First-principles data

Mg2AgPd3Zn2 (space group Fmmm)
functional: PBEsol
volume per atom: 15 Å³/atom

aluminium (Al)
functional: PBEsol
volume per atom: 16 Å³/atom
expt.: volume 16.60 Å³/atom (diffraction)

Cu2HgSiO4 (space group Pmn21)
functional: PBEsol
volume per atom: 12 Å³/atom

tetragonal Hf3MoRu2 (space group P4/mmm)
functional: r2SCAN
volume per atom: 17 Å³/atom

tetragonal Hf2Au3Cu (space group P4mm)
functional: r2SCAN
volume per atom: 18 Å³/atom

monoclinic Ta2Pt2SiGe (space group Pm)
functional: HSE06
volume per atom: 16 Å³/atom

monoclinic Ag4AlGa3S8 (space group C2)
functional: HSE06
volume per atom: 22 Å³/atom

triclinic Mg4ZnSTeSe3 (space group P1)
functional: r2SCAN
volume per atom: 26 Å³/atom

VWIr2 (space group Imma)
functional: r2SCAN
volume per atom: 14 Å³/atom

monoclinic dipotassium hexabromoosmate (K2OsBr6) (space group C2/m)
functional: HSE06
volume per atom: 33 Å³/atom
expt.: K2OsBr6 (Fm-3m): volume 30.35 Å³/atom (diffraction)

monoclinic MnIr5 (space group P2/m)
functional: PET-OMat-S (machine-learned potential)
volume per atom: 14 Å³/atom

orthorhombic KAg3ZrSe2S2 (space group Cmm2)
functional: LAK
volume per atom: 30 Å³/atom

monoclinic lithium monophosphide (LiP) (space group P21/c)
functional: r2SCAN+rVV10
volume per atom: 15 Å³/atom
expt.: volume 15.58 Å³/atom (diffraction)

tetragonal AgLiCdSiS4 (space group I-4)
functional: HSE06
volume per atom: 21 Å³/atom

trigonal NiPtBi2 (space group P-3m1)
functional: r2SCAN
volume per atom: 21 Å³/atom

orthorhombic HfTaGa (space group Ima2)
functional: N12
volume per atom: 18 Å³/atom